First-principles data

formula & space group & case & experiment & theory & remark & result \\
\hline
ScAgO₂ & P6₃/mmc, #194 & 12 GPa & - & r²SCAN & without LO-TO splitting & maximum zone-center phonon frequency (no LO-TO splitting) 738 cm⁻¹ \\
Fe8Ga2AlZn & P-1 & - & - & HSEsol & - & net magnetic moment μ 1.72 Bohr magnetons per atom \\
AlB₂P₃ & P3m1, #156 & [0001] axis strained uniaxially by +0.75% & - & HSE & - & calculated minimum direct band gap 2.227 eV; strain energy 0.800 meV atom⁻¹; uniaxial stress σ (positive in tension) 2.420 GPa \\
cubic HgTe & F-43m, #216 & - & a = 6.429 Å (sphalerite, 298 K), density = 8.17 g/cm³ & r²SCAN & - & a-axis length 6.579 Å; ρ_calc 7.655 g cm⁻³; mean nearest-neighbor separation 2.849 Å; minimum first-shell distance around Te 2.849 Å; longest Te–neighbour distance in the first coordination sphere 2.849 Å \\
SiC & Imm2, #44 & 15 GPa & SiC (3-layer polytype, F-43m) at ambient pressure: highest zone-centre phonon = 795 cm⁻¹ (Raman) & GFN1-xTB (tight binding) & without LO-TO splitting & maximum zone-center phonon frequency (no LO-TO splitting) 899 cm⁻¹ \\
FeNi5 & Cmmm & on the lattice of PdNi5 & - & GGA-PBEsol & - & lowest zone-center optical phonon frequency (negative if imaginary) 171.5 cm⁻¹ \\
GaAl₆BN₈ & F-43m, #216 & 3 GPa & - & PBE0 & - & calculated minimum direct band gap 5.218 eV \\
K₂LaBiS₄ & P2/m, #10 & - & - & GGA-PBEsol & - & calculated minimum direct band gap 2.188 eV \\
CdO & Fm-3m, #225 & under biaxial strain of +1.6% in the (001) plane, other dimensions fixed & - & LAK & - & strain energy 5.670 meV atom⁻¹; mean in-plane stress σ_∥ (positive = tensile) 4.375 GPa \\
solid hydrogen peroxide (HO) & P4₁2₁2, #92 & 4 GPa & - & HSE06+D3 & - & lowest zone-center optical phonon frequency (negative if imaginary) 112.8 cm⁻¹ \\
Y₂Se₃ & C2/m, #12 & under biaxial strain of +3% in the (001) plane, other dimensions fixed & - & PET-OMat-S (machine-learned potential) & without LO-TO splitting & maximum zone-center phonon frequency (no LO-TO splitting) 204 cm⁻¹ \\
PdSe₂ & Pbca, #61 & [100] axis strained uniaxially by +2% & PdSe2 (orthorhombic puckered pentagonal layered, Pbca): a = 5.77, b = 5.91, c = 7.73 Å (single crystal, 300 K, Pbca setting, single-crystal X-ray diffraction, on the paper's own axes); unstrained PdSe2 (distorted pyrite-type orthorhombic, Pbca): density = 6.77 g/cm³ & GGA-PBEsol & - & a-axis length 6.108 Å; b 6.272 Å; lattice constant c 6.095 Å; ρ_calc 7.519 g cm⁻³; mean nearest-neighbor separation 2.484 Å; minimum first-shell distance around Pd 2.555 Å \\
Hf₂VW & Fm-3m, #225 & - & - & DFT-LDA & doubtful & atomic volume 17.2 A^3/atom \\
CaMg₂H₆ & P4/mmm, #123 & - & - & r²SCAN & - & a-axis length 3.683 Å; lattice constant c 7.787 Å; ρ_calc 1.489 g cm⁻³; mean nearest-neighbor separation 1.953 Å; minimum first-shell distance around H 1.804 Å; longest H–neighbour distance in the first coordination sphere 2.089 Å \\
LaPtSb & F-43m & on the lattice of LaNiSb & - & HSEsol & - & calculated minimum direct band gap 1.576 eV \\
ZnAs & Pbca & - & volume = 19.46 Å³/atom (100 K, diffraction) & GGA-PBEsol & - & atomic volume 19.0 A^3/atom \\
Rh2CuGa & Fm-3m & - & - & DFT-LDA & - & atomic volume 12.6 A^3/atom \\
SrCaPt3Zn & R3m & at 5 GPa & - & revTPSS & - & electronic DOS in a window of about ±0.2 eV centered on the Fermi energy 0.275 states/eV per atom \\
TiNi₅Sb & P4/mmm, #123 & - & - & GGA-PBEsol & without LO-TO splitting & maximum zone-center phonon frequency (no LO-TO splitting) 296 cm⁻¹ \\
Pd2Te2SeS & Pm & - & - & GGA-PBEsol & - & atomic volume 20.6 A^3/atom \\
Ti₃S₂Se₄ & P-3m1, #164 & - & - & rev-vdW-DF2 & - & incompressibility 40 GPa \\
Ba₂RuBO₆ & Fm-3m, #225 & - & - & HSE & not the ground state; without LO-TO splitting & maximum zone-center phonon frequency (no LO-TO splitting) 669 cm⁻¹ \\
Ag₃TaTe₄ & P-43m, #215 & - & - & r²SCAN & - & atomic volume 33.5 A^3/atom \\
NbVB₄ & Pmmm, #47 & superlattice with 1/1 periodicity & - & HSE & doubtful: it includes the strain energy of another functional's geometry & formation energy per atom -0.77 eV per atom \\
TaNiAl₂ & P4/mmm, #123 & - & - & PET-OMat-S (machine-learned potential) & - & arithmetic mean of the Voigt and Reuss shear moduli 81.06 GPa; Young's modulus (Voigt–Reuss–Hill average) 208.0 GPa; C11 268.8 GPa; C12 82.50 GPa; C13 133.1 GPa; C33 202.9 GPa \\
In₃SeS & P2/m, #10 & - & - & r²SCAN & without LO-TO splitting & maximum zone-center phonon frequency (no LO-TO splitting) 210 cm⁻¹ \\
SrZn2InSi & I4mm & - & - & PET-OMat-S (machine-learned potential) & - & lowest zone-center optical phonon frequency (negative if imaginary) 52.80 cm⁻¹ \\
La₂InSbTe₆ & Cm, #8 & - & - & rVV10 & doubtful & orientationally averaged effective hole mass (harmonic average) 0.473 m_e \\
Ra₃Sr₃S₂O₄ & P-1, #2 & - & - & GGA-PBEsol & without LO-TO splitting & maximum zone-center phonon frequency (no LO-TO splitting) 363 cm⁻¹ \\
SbInSe₃ & P2₁/m, #11 & - & - & PET-OMAD-S (machine-learned potential) & without LO-TO splitting & maximum zone-center phonon frequency (no LO-TO splitting) 196 cm⁻¹ \\
Sc6Li2CdGa3 & Immm & - & - & HSE & - & calculated E_g 0.00 eV \\
Sc₂AsPSe₈ & P1, #1 & - & - & r2SCAN+D3(BJ) & - & arithmetic mean of the Voigt and Reuss shear moduli 17.93 GPa; Young's modulus (Voigt–Reuss–Hill average) 45.53 GPa; Hill-averaged Poisson ratio 0.269 \\